Calculated properties

crystal	space group	system	theory	remark	ΔE$_f$ [eV per atom]	expt.
SrAgBi	P6$_3$/mmc, no. 194	-	LAK	doubtful: it includes the strain energy of another functional's geometry	-0.59	-
dicobalt boride	I4/mcm, no. 140	-	PET-OMat-S (machine-learned potential)	-	-0.26	-
Sn$_3$CuO$_4$	P4mm, no. 99	-	vdW-DF-cx	-	-1.22	-
LiSrNiF$_6$	P$\bar{3}$1c, no. 163	-	PBE+U	-	-3.02	-
ScY$_3$O$_6$	R3, no. 146	-	SevenNet-l3i5 (machine-learned potential)	-	-3.50	-
BiSbTe$_3$	-	2D form	MS2	doubtful: it includes the strain energy of another functional's geometry	-0.14	-
W4GeC3	P-43m	-	PBE	doubtful: it includes the strain energy of another functional's geometry	0.49	-
ZrSnS$_4$	P$\bar{3}$m1, no. 164	-	LDA	doubtful: it includes the strain energy of another functional's geometry	-1.09	-
lutetium monosulfide	F$\bar{4}$3m, no. 216	-	PET-MAD-S 1.6 (machine-learned potential)	-	-1.61	LuS (Fm-3m): formation enthalpy = -416.6 kJ/mol (powder, 298 K, Knudsen effusion mass spectrometry with Gibbs-Duhem integration)
Ag$_2$AuI$_3$	P$\bar{3}$m1, no. 164	-	PBEsol	-	-0.17	-
Co3Pt3Al2	Fmmm	-	r2SCAN	doubtful: it includes the strain energy of another functional's geometry	-0.49	-
Cd$_2$PCl	R3m, no. 160	-	PBE+D3(BJ)	-	-0.35	-
AgLaO$_2$	I4$_1$/amd, no. 141	-	r2SCAN	-	-2.31	-
HfZr$_3$Se$_8$	P$\bar{4}$2m, no. 111	-	SevenNet-0 (machine-learned potential)	-	-1.18	-
Al$_2$SeS	P$\bar{6}$m2, no. 187	-	PBE+D3(BJ)	-	-0.78	-
NbWSSe$_3$	P3m1, no. 156	-	rev-vdW-DF2	-	-0.78	-